Within DFT (r2SCAN), filled skutterudite ThOs$_{4}$P$_{12}$ is found to have a volume of 15.6 Å³/atom.

Ca$_{2}$MgF$_{6}$ (P312, trigonal) was studied in r²SCAN, of the electrons alone, at long wavelengths, where its refractive index equals 1.423 and its birefringence equals 0.025.

CaZn$_{5}$ (P6/mmm, hexagonal) was studied in phonons alone in r²SCAN, at 300 K, where its mean free path of electrons at 300 K in r2SCAN equals 10.9 nm.

Within hybrid DFT (HSE06), ZnW$_{2}$O$_{5}$Cl$_{4}$ (I-4m2, tetragonal) is found to have a theoretical band gap of 1.45 eV.

Within hybrid DFT (HSE06), LaInI$_{4}$ (C2/m, monoclinic) is found to have a theoretical band gap of 2.05 eV.

Within hybrid DFT (HSE06), ZrTaN3 (C2/m) is found to have a theoretical band gap of 1.19 eV.

BaH2 (Pnma) was studied in hybrid DFT (HSE06), where its theoretical band gap equals 3.80 eV.

Within DFT (r2SCAN), Nb$_{2}$CP MAX phase is found to have a resistivity at 300 K of a square wire 8 nm wide in r2SCAN of 30.9 μΩ cm.

Ti$_{3}$Nb (Cmcm, orthorhombic) was studied in DFT (r2SCAN), where its net magnetic moment equals 0.00 μB/atom.

Within DFT (r2SCAN), α-HfNI is found to have a holes' distance to the next band at their edge of 0.25 eV, an electrons' least distance to the next band, among the states near their edge of 1.53 eV, a holes' least distance to the next band, among the states near their edge of 0.20 eV, a distance from the electrons' edge to the other spin's of 0.00 eV, a distance from the holes' edge to the other spin's of 0.00 eV and a mean hole mass within the layers in r2SCAN of 0.32 mₑ.

Within DFT (r2SCAN), scheelite SmVO$_{4}$ is found to have a static dielectric constant of 15.0. In the lab, SmVO4 (I41/amd) shows a static permittivity of 11.7 (polycrystal, 96% dense, microwave dielectric measurement).

Within PBEsol, quasi-harmonic to first order, ScMg4Rh6P6 (Im-3m) is found to have a mean linear thermal expansion at 300 K by PBEsol of 9.3 10⁻⁶/K, a mean linear thermal expansion from 300 to 1000 K by PBEsol of 10.0 10⁻⁶/K, a mean Grüneisen parameter at 300 K by PBEsol of 1.58 and a thermal pressure coefficient at 300 K by PBEsol of 3.97 MPa/K.